When neutral antisite nickel on the gold sublattice (NiAu) in Sn2Ni3Au2 (R-3m) (28-atom supercell) is calculated with r2SCAN, the DOS within ~0.4 eV of EF is 0.534 states/eV per atom.
When ordered In0.4Ga0.6As0.6Sb0.4 (Imm2) is calculated with r2SCAN, the formation energy per atom is -0.30 eV/atom.
When ZnCa2N2 (I4/mmm) is calculated with PET-OMAD-S (machine-learned potential), the mean atomic volume is 15.6 Å^3/atom. In the lab, it shows a volume of 16.26 Å³/atom (diffraction).
When a 2D slab of Bi2ZnF12 is calculated with LDA, the ionization energy is 10.81 eV.
When SnCdAg2STe3 (Cm) is calculated with mBJ (remark: doubtful), the computed widest band gap in the vicinity of the Fermi level is 0.501 eV.
We ran PBEsol on YPd2Ga (Pnma) and found that its DOS within ~0.4 eV of EF is 0.503 states/eV per atom.
When CoRh (I41/amd) is calculated with PBEsol, the cell parameter a is 3.619 angstrom, the cell parameter along the c axis is 7.348 angstrom, the calculated density is 11.17 g/cm^3, the average nearest-neighbour interatomic distance is 2.559 angstrom and the shortest interatomic contact is 2.559 angstrom.
When substitutional zinc on the antimony site (ZnSb) in a sheet of SbBO3 (1 out of 6) is calculated with LDA (remark: doubtful: it includes the strain energy of another functional's geometry), the substitutional energy is 1.71 eV.
When substitutional oxygen on the fluorine site (OF) (site 3 of 3) in Sn2BaF5I (Pmma) (1 out of 20) is calculated with PBEsol, the substitutional energy is 3.03 eV.
When substitutional lithium on the silicon site (LiSi) in β-Lu2Si2O7 (1 out of 6) is calculated with HSE06, the substitutional energy is 11.35 eV.
We ran r2SCAN on a (11-20)-oriented Zr2S surface (P-3m1) (3.5-Å-thick slab) and found that its computed Eg is 0.00 eV.
When the (010) surface of Ti2VN3 (P21/m) (7.4 Å film) is calculated with PBEsol, the surface energy is 2.84 J/m².
When substitutional silicon on the phosphorus site (SiP) (site 4 of 6) in AlB2P3 (P3m1) (1 out of 18) is calculated with HSE06, the substitutional energy is 2.01 eV.
When BiPd2 (P-62m) is calculated with r2SCAN, the cell parameter a is 7.718 angstrom and the cell parameter along the c axis is 3.282 angstrom.
When substitutional lanthanum on the barium site (LaBa) (12-fold site) in IrSr6Ba8 (R-3) (1 out of 16) is calculated with OFR2 (remark: doubtful: it includes the strain energy of another functional's geometry), the substitutional energy is 0.87 eV.
We ran r2SCAN on CdLi2SiTeSe3 (Cm) and found that its mean atomic volume is 25.4 Å^3/atom.